DFT results

C₁₂H₁₈Cd₂Cl₄N₆Te₂ in P-1; HSE06+D3(BJ); volume: 12.7 A^3/atom
manganese chromium tin selenide (MnCr₂SnSe₆) in R3; DFT-PBEsol; volume: 20.8 A^3/atom
intermetallic MnPt₇ in I4/mmm; DFT-PBEsol; volume: 14.8 A^3/atom
La2Ni4P3 in I-4m2; DFT-HSE06; volume: 16.2 A^3/atom
intermetallic Rb₃KCa₂Pb₂ in Pm, biaxial ε∥ = +0.5%, (100) plane; PET-MAD-S 1.6 (machine-learned potential); volume: 52.6 A^3/atom
calcium lutetium selenide (CaLu₃Se₄) in Cmmm; DFT-r2SCAN; volume: 22.8 A^3/atom
iodine pentafluoride (IF₅) in Cmc2₁; DFT (LDA); volume: 14.0 A^3/atom; vs lab value: IF5 (C2/c): volume = 15.91 Å³/atom (diffraction)
intermetallic Ta₄FeIr₃ in I4/mmm; SevenNet-0 (machine-learned potential); volume: 15.9 A^3/atom
Ir4Pt6Ni2CuAu3 in P1; DFT-HSE06; volume: 14.6 A^3/atom
magnesium mercury oxide (Mg₂HgO₃) in C2/m; DFT-r2SCAN; volume: 11.3 A^3/atom
indium tantalate (InTaO₄) in C2; DFT-r2SCAN; volume: 12.2 A^3/atom; vs lab value: InTaO4 (P2/c): volume = 11.98 Å³/atom (diffraction)
Ta2WTiSe8 in P-6m2; r2SCAN+D3(BJ); volume: 21.8 A^3/atom